With r2SCAN, we obtain for Pd3PtGe4 [Pm] a formation energy of -0.44 eV per atom. With HSE06, we obtain for Co2PdPtNi8 [C2/m] (remark: doubtful: the cells may be in different spin or electronic states, so their differences needn't come from the stated change) a volume of 12.1 Å^3/atom. With HISS, we obtain for ordered PbSe0.8Te0.2 [C2/m] (uniaxially strained by +0.75% along [001]) a calculated lowest direct bandgap of 0.976 eV, an E_strained − E_unstrained of 0.262 meV per atom and a uniaxial stress (+ tensile, − compressive) of 0.379 GPa. With MACE-MPA-0 (machine-learned potential), we obtain for ordered Mg0.2Cd0.2Zn0.6S [R3m] a lowest optical phonon frequency at Γ (imaginary shown as negative) of 36.70 cm^-1. Calculations on Li3Ag3Sb2O8 [R3] with HSE06 (remark: doubtful: it includes the strain energy of another functional's geometry) yield a formation energy of -1.13 eV per atom. Calculations on K2NaInI4 [P2/m] with r2SCAN yield a formation energy of -1.45 eV per atom. With PBEsol, we obtain for LaCu [P63/mmc] (on the lattice of LaIr) a calculated band-gap energy of 0.00 eV. With r2SCAN, we obtain for Ag2HgGeS2Te2 [Fmm2] a DOS within ~0.2 eV of E_F of 0.045 states/eV per atom. With optB86b-vdW, we obtain for zinc-blende GaSb [F-43m] (+2.4% biaxial strain in the (111) plane) a volume of 30.3 Å^3/atom. With HSE06, we obtain for CaLaCoCu [Amm2] (remark: doubtful) a Fermi velocity averaged over the Fermi surface of 3.886 10⁵ m/s. With r2SCAN, we obtain for Ca5SSe4 [Immm] a formation energy of -2.34 eV per atom. With PBEsol+SOC, we obtain for FeMnNi [I4mm] (remark: doubtful) a net magnetization of 0.19 μB per atom. With TASK, we obtain for GaB4As3PSb [P1] a calculated lowest direct bandgap of 2.289 eV. With PBEsol+SOC, we obtain for NiSnO3 [R-3] (-2.25% uniaxial strain along [11-20]) a net magnetization of 0.40 μB per atom. Calculations on PtS [P42/m] (uniaxially strained by -1.5% along [110]) with GFN1-xTB (tight binding) yield a calculated lowest direct bandgap of 0.355 eV. As measured, PtS (tetragonal, B17, P42/mmc) has a band gap of 0.64 eV (polycrystal, thermal gap, p-type). With r2SCAN+rVV10, we obtain for Hf2WSSe5 [P3m1] a formation energy of -1.14 eV per atom. With rev-vdW-DF2, we obtain for TaRuAl [Imma] a calculated band-gap energy of 0.00 eV. Calculations on CdO [Fm-3m] with r2SCAN (remark: without LO-TO splitting) yield a highest phonon wavenumber at q = 0 (without LO–TO splitting) of 264 cm^-1. In experiments on it, the highest zone-centre phonon is 262 cm⁻¹ (rocksalt, infrared measurements). With HSE06, we obtain for Ta2Se3 [P21/m] (-3% (010) biaxial strain) (remark: without LO-TO splitting) a highest phonon wavenumber at q = 0 (without LO–TO splitting) of 295 cm^-1. Calculations on HfMo2N [Cmmm] with HSE06 yield a formation energy of -0.42 eV per atom. With LDA, we obtain for ordered Ta0.5Nb0.5Mo [P4/mmm] a formation energy of -0.17 eV per atom. Calculations on W3Ru [Fm-3m] with PBEsol yield a lowest optical phonon frequency at Γ (imaginary shown as negative) of 59.43 cm^-1. Calculations on InGa2 [R-3m] with PBEsol yield a calculated band-gap energy of 0.00 eV. With LAK, we obtain for CuAg3Si2Se6 [P1] (at 0.5 GPa) a calculated lowest direct bandgap of 1.389 eV.